{"compound": "C7H9N", "space_group": "Fdd2", "system": "at 0.5 GPa", "method": "HSE06+D3", "volume [Å3/atom]": 8.7, "experimental value": "C7H9N (Fdd2) at ambient pressure: volume 9.48 Å³/atom (120 K, diffraction)"}
{"compound": "wurtzite InSb", "system": "under uniaxial strain of +2.4% in the [0001] direction", "method": "SCAN", "volume [Å3/atom]": 35.2, "experimental value": "unstrained InSb (F-43m): volume 33.85 Å³/atom (diffraction)"}
{"compound": "In4Ga2Se5S", "space_group": "P3m1", "system": "at 6 GPa", "method": "PET-OMat-S+D3(BJ) (machine-learned potential)", "volume [Å3/atom]": 23.7}
{"compound": "Sn3GeSi8", "space_group": "Cm", "method": "GFN1-xTB (tight binding)", "volume [Å3/atom]": 26.2}
{"compound": "ScGaAl2O6", "space_group": "P-3m1", "method": "PBEsol", "volume [Å3/atom]": 10.0}
{"compound": "PtSn2", "space_group": "I4/mcm", "method": "r2SCAN", "volume [Å3/atom]": 21.2, "experimental value": "PtSn2 (Fm-3m): volume 22.25 Å³/atom (diffraction)"}
{"compound": "B4N2AsSb", "space_group": "P-4m2", "method": "MS-B86bl", "volume [Å3/atom]": 10.6}
{"compound": "Cd2Pb2Sb3P", "space_group": "C2", "method": "PBEsol", "volume [Å3/atom]": 33.2}
{"compound": "La2YO2", "space_group": "I4/mmm", "system": "under uniaxial strain of +1.2% in the [100] direction", "method": "PBEsol", "volume [Å3/atom]": 28.1}
{"compound": "Li", "space_group": "I4/mmm", "method": "r2SCAN", "volume [Å3/atom]": 21.0, "experimental value": "Li (Im-3m): volume 21.05 Å³/atom (20 K, diffraction)"}
{"compound": "SnPb2Si13", "space_group": "P-42m", "method": "SG4", "volume [Å3/atom]": 22.6}
{"compound": "Al7P2As3Sb2", "space_group": "Cm", "method": "PBEsol", "volume [Å3/atom]": 23.8}
{"compound": "SnPbMg2Se2Te2", "space_group": "P3m1", "system": "-1% (0001) biaxial strain", "method": "PET-OMAD-S (machine-learned potential)", "volume [Å3/atom]": 30.6}
{"compound": "CaO2", "space_group": "I4/mmm", "system": "at 4 GPa", "method": "r2SCAN", "volume [Å3/atom]": 11.5}
{"compound": "NiRhF6", "space_group": "P312", "method": "r2SCAN", "volume [Å3/atom]": 11.3}
{"compound": "Ru4CuAl3", "space_group": "R-3m", "method": "r2SCAN", "volume [Å3/atom]": 13.1}
{"compound": "wurtzite MgSe", "space_group": "P63mc", "system": "under uniaxial strain of -2.25% in the [11-20] direction", "method": "PBEsol", "volume [Å3/atom]": 26.0}
{"compound": "CrFe5Ni", "space_group": "R3m", "method": "PBEsol", "volume [Å3/atom]": 10.4}
{"compound": "Li3AuCl4", "space_group": "R3m", "method": "HSE06", "volume [Å3/atom]": 21.9}
{"compound": "BClBrI", "space_group": "P21/m", "system": "-0.5% (010) biaxial strain", "method": "PET-MAD-S 1.6+D3(BJ) (machine-learned potential)", "volume [Å3/atom]": 31.5}
{"compound": "MgAg2SiSSe3", "space_group": "Cm", "method": "r2SCAN", "volume [Å3/atom]": 24.2}
{"compound": "Fe2CoPt2Ni3", "space_group": "Pmmm", "system": "under uniaxial strain of -2.25% in the [100] direction", "method": "EAM (force field)", "volume [Å3/atom]": 11.6}
{"compound": "SrIn2O4", "space_group": "R-3m", "method": "r2SCAN+rVV10", "volume [Å3/atom]": 15.8, "experimental value": "SrIn2O4 (Pnma): volume 13.10 Å³/atom (diffraction)"}
{"compound": "LiAgPb2S3", "space_group": "Cm", "method": "PET-MAD-S 1.6 (machine-learned potential)", "volume [Å3/atom]": 24.3}
{"compound": "Cu2HgIn2Se5", "space_group": "Cm", "method": "SG4", "volume [Å3/atom]": 25.0}
{"compound": "AgSn", "space_group": "Cmmm", "method": "MS1", "volume [Å3/atom]": 23.3}
{"compound": "In6GaAs6Sb", "space_group": "R3m", "system": "+2.4% (0001) biaxial strain", "method": "BEEF-vdW", "volume [Å3/atom]": 31.5}
{"compound": "Co3Al4", "space_group": "I4/mmm", "system": "+1.5% (001) biaxial strain", "method": "MEAM (force field)", "remark": "doubtful: it relaxed to a cell whose proportions differ from the given one's by over 8%", "volume [Å3/atom]": 12.8}
{"compound": "Ba2MnZn2As2O2", "space_group": "I4/mmm", "system": "spins alternating (001) planes", "method": "PBEsol", "volume [Å3/atom]": 18.5}
{"compound": "Sc4W3S", "space_group": "Cmmm", "method": "BEEF-vdW", "volume [Å3/atom]": 19.3}
{"compound": "Ga8Pb", "space_group": "I4/mmm", "method": "PBEsol", "volume [Å3/atom]": 19.4}
{"compound": "Mg7Ga", "space_group": "P-6m2", "method": "OFR2", "volume [Å3/atom]": 20.8}